Simulation summary

[PBEsol] tetragonal AgLaSi [I41md, tetragonal], (001) biaxial strain, ε = -1.2%: volume per atom = 22.6 Å^3/atom
[r2SCAN] cubic AlMgRh2 [Fm-3m, cubic]: average DOS within approximately ±0.2 eV of the Fermi level = 0.265 states/eV per atom, ⟨v_F⟩ = 8.817 10⁵ m/s, isotropic shear modulus μ (Hill approximation) = 100.1 GPa, Young's modulus (Voigt–Reuss–Hill average) = 252.0 GPa, C11 = 308.2 GPa, C12 = 107.4 GPa
[HISS] trigonal BGaNSb [P3m1, trigonal], +3.6% (0001) biaxial strain, out-of-plane dimension fixed: average DOS within approximately ±0.2 eV of the Fermi level = 0.089 states/eV per atom
[r²SCAN+rVV10] V5Mo [P2/m]: volume per atom = 13.5 Å^3/atom
[r2SCAN] B4P3Sb [Amm2] (remark: without LO-TO splitting): highest-frequency Γ mode without LO–TO splitting = 789 cm⁻¹
[r²SCAN+rVV10] AuF [I4/mmm]: average DOS within approximately ±0.2 eV of the Fermi level = 0.986 states/eV per atom, ⟨v_F⟩ = 1.871 10⁵ m/s
[r2SCAN] Nb2MoCo [P4/mmm]: computed E_gap = 0.00 eV
[SCAN] wurtzite silicon carbide, -1.6% [1-100] uniaxial strain: volume per atom = 10.2 Å^3/atom; vs expt.: unstrained SiC (P63mc): volume = 10.34 Å³/atom (diffraction)